Calculated properties

HSE run on calcium iridium nickel phosphide Ca2IrNi3P4 (P-4m2, tetragonal), under 8 GPa pressure finished: average volume per atom = 13.8 Å3/atom
rev-vdW-DF2 run on ZrTeS2 (Pm) finished: average volume per atom = 23.4 Å3/atom
PET-OMat-S (machine-learned potential) run on SrCoCu4 (P-6m2) finished: shear modulus (VRH average) = 41.89 GPa, Young's modulus (Voigt–Reuss–Hill average) = 109.2 GPa, C11 = 129.0 GPa, C12 = 63.48 GPa, C13 = 69.98 GPa, C33 = 179.3 GPa
LDA run on Cu-Cd-Sn-Bi compound Cu4Cd3SnBi4 (P-43m, cubic) finished: density of states N(E) averaged over approximately EF ± 0.4 eV = 0.328 states/eV per atom
GGA-PBEsol run on zirconium chromium aluminum carbide ZrCr3Al2C2 (P3m1, trigonal) finished: lowest q = 0 optical phonon frequency ν_opt (minus sign if imaginary) = 92.39 cm⁻¹
r²SCAN run on L21 TiCu2Al finished: a-axis lattice constant = 5.980 angstrom, crystal density = 6.271 g/cm^3, average distance from each atom to its closest neighbor = 2.590 angstrom [experiment: a = 6.024 Å]
DD-r²SCANH run on C2H12Ga2N2 (P21/c) finished: calculated bandgap = 7.84 eV
GGA-PBEsol run on Ta-Au-Ag compound Ta2AuAg (Pmma, orthorhombic) finished: density of states N(E) averaged over approximately EF ± 0.2 eV = 0.876 states/eV per atom